Ta3NbAu6 (Amm2)
functional: DFT-HSE06
formation energy: -0.06 eV per atom

Ca$_{4}$Sc$_{6}$O$_{13}$ (calcium scandium oxide) (I$\bar{4}$3m)
functional: TM
computed smallest direct gap: 3.435 eV

BaZnGe (P-6m2)
functional: DFT-PBEsol
remark: doubtful
resistivity from phonons at 300 K (in the basal plane): 91.59 μΩ cm
resistivity from phonons at 300 K (along c): 505.2 μΩ cm
electron-phonon coupling constant λ: 0.360
electrons' mean free path at 300 K: 16.66 nm

iridium (Ir)
functional: PET-OMAD-S (machine-learned potential)
volume: 14.0 Å³ per atom
expt.: volume = 14.15 Å³/atom (diffraction)

CsB$_{3}$S$_{5}$ (P1)
functional: r2SCAN+SOC
volume: 23.8 Å³ per atom

Zn3S2Se (R3m)
functional: PBEsol+U
computed smallest direct gap: 1.912 eV

orthorhombic potassium cyanide (Pmmn)
functional: DFT-r2SCAN
highest zone-centre vibration of the computed cell: 2144 cm⁻¹

Ca$_{6}$SnO$_{8}$ (calcium tin oxide) (Fm$\bar{3}$m), at 1.5 GPa
functional: DFT-r2SCAN
lowest optical phonon at the zone centre (negative if imaginary): 133.0 cm⁻¹
mean lattice thermal conductivity at 300 K: 10.50 W/(m K)
mean lattice thermal conductivity at 300 K with a single isotope of each element: 10.67 W/(m K)

SnGe$_{2}$ (tin germanide) (I4$_{1}$/amd)
functional: optPBE-vdW
volume: 28.3 Å³ per atom

Ca$_{5}$TeSe$_{4}$ (Immm)
functional: DFT-r2SCAN
volume: 27.4 Å³ per atom

RbAgSe (rubidium silver selenide) (P4/nmm)
functional: AM05
formation energy: -0.70 eV per atom

GeSi$_{3}$ (P$\bar{6}$m2)
functional: DFT-r2SCAN
computed smallest direct gap: 1.061 eV

zinc metasilicate ilmenite
functional: DFT-PBEsol
computed smallest direct gap: 4.120 eV

TiCoZn (Cmcm), on the lattice of ZrCoZn
functional: DFT-r2SCAN
density of states within about 0.2 eV of the Fermi level: 0.531 states/eV per atom

BaZnInSn intermetallic (R3m)
functional: PET-OMat-S (machine-learned potential)
lowest optical phonon at the zone centre (negative if imaginary): 53.58 cm⁻¹

MoIr2Cu (I4/mmm)
functional: MACE-MPA-0 (machine-learned potential)
elastic constant C44: 148.3 GPa
Poisson's ratio (Hill average): 0.307
longitudinal speed of sound in a polycrystal: 5.267 km/s
transverse speed of sound in a polycrystal: 2.781 km/s
elastic Debye temperature: 383.9 K

Sr$_{2}$HgGe (strontium mercury germanide) (I4/mmm)
functional: DFT-HSE06
computed band gap: 0.25 eV

Ba$_{2}$SrO$_{3}$ (barium strontium oxide) (Immm), +3% uniaxial strain along [010]
functional: HSE06+BSE
refractive index at 589 nm with excitons: 2.027

RbKH$_{2}$Cl$_{4}$ (I422)
functional: DFT-r2SCAN
lowest optical phonon at the zone centre (negative if imaginary): 49.33 cm⁻¹
mean electronic relative permittivity: 2.425
long-wavelength refractive index (mean over directions): 1.557
birefringence (extraordinary less ordinary index): -0.118

Li$_{3}$In intermetallic (Fm$\bar{3}$m), at 3 GPa
functional: HSEsol
computed band gap: 0.00 eV

KInS$_{2}$ (potassium indium sulfide) (R$\bar{3}$m)
functional: DFT-HSE06
computed band gap: 2.97 eV

scandium(III) phosphate (ScPO$_{4}$) (Cmmm)
functional: DFT-r2SCAN
remark: doubtful: two programs disagree under PBEsol
formation energy: -2.66 eV per atom

chalcopyrite zinc tin nitride (I$\bar{4}$2d), +1% biaxial strain in the (001) plane
functional: DFT-r2SCAN
lowest optical phonon at the zone centre (negative if imaginary): 143.4 cm⁻¹

palladium monogermanide (PdGe) (P2$_{1}$3), on the lattice of NiGe
functional: SevenNet-0 (machine-learned potential)
remark: without LO-TO splitting
highest zone-center phonon frequency: 288 cm⁻¹

dipotassium monosulfide (K$_{2}$S) (Fm$\bar{3}$m)
functional: DD-RSH-CAM
computed band gap: 4.59 eV

Al$_{2}$B$_{2}$P$_{3}$Sb (R3m)
functional: r2SCAN+SOC
hole mass (harmonic mean over directions): 0.294 m_e

InAg2Bi (Pm), at 8 GPa
functional: DFT-PBEsol
remark: without LO-TO splitting
highest zone-center phonon frequency: 169 cm⁻¹

NbTaV intermetallic (Imma)
functional: DFT-r2SCAN
volume: 17.0 Å³ per atom

K$_{2}$PbHgCl$_{6}$ (potassium lead mercury chloride) (R3)
functional: DFT-r2SCAN
mean electron effective mass: 0.49 electron masses

VMn$_{2}$Al intermetallic (Fm$\bar{3}$m)
functional: DFT-r2SCAN
remark: doubtful
density: 5.623 g/cm³
mean distance to the nearest neighbour: 2.621 Å
lattice constant a: 6.054 Å
mean distance from the Mn site to its 8 nearest neighbours: 2.621 Å
expt.: a = 5.909 Å (L2_1 Heusler, polycrystal, 298 K, as-cast, partial atomic disorder, X-ray diffraction)

MgVGe (magnesium vanadium germanide) (P4/nmm)
functional: PET-MAD-S 1.6 (machine-learned potential)
formation energy: -0.31 eV per atom

Ga$_{2}$PbBr$_{6}$ (gallium lead bromide) (R3)
functional: HSEsol
computed smallest direct gap: 3.327 eV